First-principles data

Crystal; Symmetry; Case; Theory; Remark; V/N [Å³ per atom]; expt.
ordered Sc0.25In0.5Al0.25N; No. 166; at 8 GPa; PET-OMAD-S (machine-learned potential); -; 10.7; -
MnGe4; No. 229; -; DFT (r2SCAN); doubtful; 18.8; -
Fe6GaGe; P4/mmm; -; DFT (r2SCAN); -; 12.2; -
zinc aluminum selenide; No. 111; uniaxial [110] strain of +0.75%; DFT (r2SCAN); -; 24.0; unstrained ZnAl2Se4 (I-4): volume = 23.58 Å³/atom (diffraction)
La2Sc2Ge2N; No. 139; -; DFT (PBEsol); -; 21.4; -
Sn2GeSTe2; No. 8; -; SOGGA; -; 26.2; -
hexagonal mercuric oxide; -; +3% (11-20) biaxial strain; HSE06+D3(BJ); -; 17.0; unstrained HgO (Imm2): volume = 16.13 Å³/atom (diffraction)
ScCd3AlO6; No. 160; at 16 GPa; DFT (r2SCAN); -; 12.1; -
ordered SrS0.5Se0.5; No. 166; -; DFT (PBEsol); -; 28.2; -
PtNiCu2; No. 123; -; DFT (r2SCAN); -; 12.2; -
ordered Cs0.5RbNa1.5Bi; No. 166; -; r2SCANh; -; 45.3; -
LiZn2ScSe4; No. 121; -; hybrid DFT (HSE06); -; 24.6; -